Calculated properties

YInAl$_2$O$_6$ [Cm] was studied in DFT (r2SCAN), where its ΔE$_f$ equals -2.9 eV atom⁻¹.
MgFeCl$_6$ [R$\bar{3}$] (FM ordering) was studied in DFT (PBEsol), where its V/N equals 20 Å^3/atom.
FePb$_4$ [P4/mcc] was studied in WC, where its calculated E$_g$ equals 0.0 eV.
As measured, CO2 (alpha-CO2 (cubic), Pa-3) has a highest zone-centre phonon of 2344 cm⁻¹ (film, 65 K, infrared transmission spectroscopy). CO2-III [Cmce] (+2.25% biaxial strain in the (010) plane) was studied in HSE06+D3 (remark: without LO-TO splitting), where its highest-frequency Γ mode without LO–TO splitting equals 2451 1/cm.
AlGaTeSSe [Pc] was studied in DFT (r2SCAN), where its V/N equals 29 Å^3/atom.
Within PET-OMAD-S (machine-learned potential), InAlSe$_2$ [I$\bar{4}$2d] (at 1 GPa) is found to have a V/N of 26 Å^3/atom.
Zr$_2$Fe$_3$Co [P6$_3$/mmc] was studied in DFT (PBEsol), where its V/N equals 14 Å^3/atom.
Within DFT (r2SCAN), fergusonite LuTaO$_4$ [C2/c] (remark: doubtful) is found to have an electron effective mass of 1.63 m0.
Within rVV10, PdOF$_3$ [C2/m] is found to have an average DOS within approximately ±0.2 eV of the Fermi level of 0.883 states/eV per atom.
Within DFT (r2SCAN), MoTa2Nb4 [C2/m] (at 3 GPa) is found to have a V/N of 17 Å^3/atom.
BaTiPb$_2$O$_6$ [F$\bar{4}$3m] was studied in DFT (r2SCAN) (remark: doubtful: two programs disagree under PBEsol), where its hole effective mass (harmonic mean over directions) equals 1.708 m0.
Within N12, Zr$_4$RhFe [I422] is found to have an average DOS within approximately ±0.2 eV of the Fermi level of 1.233 states/eV per atom.
C$_3$H$_3$BrN$_2$O$_3$ [P2$_1$/m] was studied in r2SCAN+D3(BJ) (remark: doubtful), where its hole effective mass (harmonic mean over directions) equals 2.816 m0.
Na$_3$TaF$_8$ [C2/c] (at 8 GPa) was studied in HSE03, where its calculated min. direct gap equals 6.979 eV.
A sheet of WS$_2$ was studied in DFT-LDA, where its ionization potential equals 5.9 eV.
RbNaRuF$_6$ [P312] was studied in WC, where its highest spin moment of any atom equals 1.526 Bohr magnetons.
RuCo$_3$GeSi$_3$ [R3] (-1% equibiaxial strain in (0001)) was studied in PET-OMat-S (machine-learned potential), where its V/N equals 12 Å^3/atom.
ZnSnO$_2$ [Pmmn] was studied in DFT (PBEsol), where its V/N equals 14 Å^3/atom.
Within hybrid DFT (HSE06), HfTiCoIn [P4mm] (remark: doubtful: it includes the strain energy of another functional's geometry) is found to have a ΔE$_f$ of -0.3 eV atom⁻¹.
SnGe$_3$Si$_6$ [R3m] was studied in DFT (r2SCAN) (remark: doubtful: the gap is so narrow that the bands may be inverted), where its hole effective mass (harmonic mean over directions) equals 0.182 m0.
Within MACE-MPA-0 (machine-learned potential), Sc$_2$GaSb [Cmcm] is found to have a ΔE$_f$ of -0.7 eV atom⁻¹.
Ni$_2$PdCuIn$_2$ [P$\bar{6}$m2] was studied in r2SCAN+rVV10, where its ΔE$_f$ equals -0.1 eV atom⁻¹.
Within AM05, Cd$_4$HgO$_5$ [C2/m] (+1.2% equibiaxial strain in (001)) is found to have a calculated E$_g$ of 0.0 eV.
Within DFT (r2SCAN), RuNiCo$_4$ [C2/m] (remark: doubtful: it includes the strain energy of another functional's geometry) is found to have a ΔE$_f$ of 0.3 eV atom⁻¹.